According to DD-r2SCANH, Al₃N₂As [Cmc2₁] ((001)-plane biaxial strain: +1.5%) has a computed smallest direct gap of 3.248 eV. At the DFT-PBEsol level, Ni [Fm-3m] shows an elastic constant C12 of 184.0 GPa, an elastic constant C44 of 147.7 GPa, a largest spin moment on one atom of 0.616 μB, a transverse speed of sound in a polycrystal of 3.355 km/s and an elastic Debye temperature of 511.4 K. When it is measured, the C12 is 147.3 GPa (fcc), the C44 is 124 GPa (cubic, single crystal, 298 K, adiabatic), the ordered moment is 0.6 μB (for Ni, reduced to saturation at 0 K), the transverse speed of sound is 2.96 km/s (polycrystal, 293 K) and the Debye temperature is 390 K (295 K). At the DFT-PBEsol level, ordered Sc₃Zn₀.₅Hg₀.₅N [R32] shows a formation energy of -1.15 eV per atom. According to DFT-HSE06, R-Nb2O5 [C2/m] has a volume of 13.8 Å³ per atom. When it is measured, the volume is 14.64 Å³/atom (diffraction). According to CHGNet 0.3.0 (machine-learned potential), alpha-CsPbCl₃ has a volume of 37.9 Å³ per atom. In experiments on CsPbCl3 (Pm-3m), the volume is 35.22 Å³/atom (diffraction). According to DFT-PBEsol, BaLi₄Sb₂ [R-3m] has a hole mass (harmonic mean over directions) of 0.319 m_e. According to MS-PBEl, wolframite-type MnMoO₄ [P2/c] ((001)-plane biaxial strain: -1.5%) has a computed band gap of 0.46 eV. According to DFT-PBEsol, Fe3Pt2Pd5 [P4/mmm] (on the lattice of Fe3Pt2Ni5) has a mean distance to the nearest neighbour of 2.484 Å and a mean distance from the Pd site to its 12 nearest neighbours of 2.552 Å. According to DFT-r2SCAN, K₂SnAs₂ [Ibam] has a density of 3.390 g/cm³, a mean distance to the nearest neighbour of 2.933 Å, a lattice constant a of 7.253 Å, a lattice constant b of 13.52 Å, a lattice constant c of 6.926 Å and a mean distance from the Sn site to its 4 nearest neighbours of 2.638 Å. According to evGW0@PBEsol, Cd3Hg5O8 [P1] has a computed smallest direct gap of 1.403 eV. At the DFT-r2SCAN level, rutile MgF₂ (+3% (110) biaxial strain, out-of-plane dimension fixed) (remark: without LO-TO splitting) shows a highest zone-center phonon of 484 cm⁻¹. As measured, unstrained MgF2 (rutile, P42/mnm) has a highest zone-centre phonon of 511.2 cm⁻¹ (single crystal, 300 K, Raman spectroscopy). At the DFT-HSE06 level, chalcopyrite ZnGeAs2 [I-42d] (+1% biaxial strain in the (100) plane) shows a computed smallest direct gap of 0.951 eV, an energy relative to the unstrained cell of 1.492 meV/atom and a mean in-plane stress, positive in tension of 1.109 GPa. In experiments on unstrained ZnGeAs2 (I-42d), the band gap is 1.15 eV. According to DFT (LDA), C₂₈H₁₈P₆ [P-1] (remark: doubtful) has a hole mass (harmonic mean over directions) of 0.669 m_e. At the DFT-PBEsol level, Hf₂CN [I4₁/amd] shows a density of states within about 0.4 eV of the Fermi level of 0.210 states/eV per atom and an energy relative to the Pmm2 order of -8.656 meV/atom. According to AM05, NiAu [R-3m] has a formation energy of 0.17 eV per atom. According to HSE06@PBE, α-alane (AlH₃) (at a pressure of 10 GPa) has a computed smallest direct gap of 4.605 eV. Measurements on AlH3 (R-3c) at ambient pressure find an optical gap of 3.72 eV (powder, UV-vis diffuse reflectance absorption edge). At the DFT-PBEsol level, PdMnO₂ [R-3m] shows a magnetic moment of 0.53 μB per atom. According to r2SCAN+D3(BJ), VF₄ [P2₁/c] (FM) has a lattice constant b of 4.937 Å, a lattice constant c of 5.331 Å, a density of 3.487 g/cm³, a mean distance to the nearest neighbour of 1.813 Å and a β of the conventional cell of 118.2 °. Experimentally, VF4 (P21/c) has a density of 3.15 g/cm³ (293 K, pyknometry). According to BEEF-vdW, ordered Cd₀.₇₅Mg₀.₂₅Se [R3m] has a volume of 29.7 Å³ per atom. At the DFT-r2SCAN level, Sr₂YBiO₂Te₃ [Cm] shows a volume of 28.1 Å³ per atom. At the DFT-PBEsol level, MnNiV₂O₇ [C2] (uniaxial [001] strain of -3%) (remark: not the ground state) shows a largest spin moment on one atom of 3.852 μB, an energy relative to the unstrained cell of 3.661 meV/atom and a uniaxial stress, positive in tension of -3.299 GPa. According to DFT-PBEsol, Zr3Bi2P [Cmcm] has a volume of 22.0 Å³ per atom. At the DFT (LDA) level, Cu₂HPS₄ [P1] shows a volume of 15.5 Å³ per atom. At the DFT-PBEsol level, SrYAuS₃ [C2/m] shows a shear modulus (Hill average) of 32.63 GPa, a Young's modulus (Hill average) of 84.16 GPa, an energy relative to the P21/m structure of 27.78 meV/atom, a Poisson's ratio (Hill average) of 0.290, a longitudinal speed of sound in a polycrystal of 4.349 km/s and a transverse speed of sound in a polycrystal of 2.366 km/s. According to DFT (LDA), CrCo [Pm-3m] (remark: doubtful) has a computed band gap of 0.00 eV. At the SCAN+rVV10 level, Zr₂VSi₂ [P4/mbm] shows a density of states within about 0.2 eV of the Fermi level of 0.521 states/eV per atom. According to HSE12s, YCu₂Sn₂ [P4/nmm] ((001)-plane biaxial strain: -2%) has a computed band gap of 0.00 eV. According to DFT-r2SCAN, PbLaFeSnO₆ [Pc] (remark: not the ground state) has a volume of 12.9 Å³ per atom. According to LAK, ZrWN₂ [P-6] (remark: doubtful: it includes the strain energy of another functional's geometry) has a formation energy of -1.04 eV per atom. At the DFT-PBEsol level, LaAlTeSe [Pm] (-1.5% uniaxial strain along [010]) shows an energy relative to the unstrained cell of 1.352 meV/atom and a uniaxial stress, positive in tension of -1.090 GPa. At the DFT-PBEsol level, B₄PAsSb₂ [Pmm2] shows a formation energy of 0.17 eV per atom. At the r2SCAN+D3(BJ) level, O [C2/m] (at a pressure of 6 GPa) shows a computed band gap of 0.81 eV.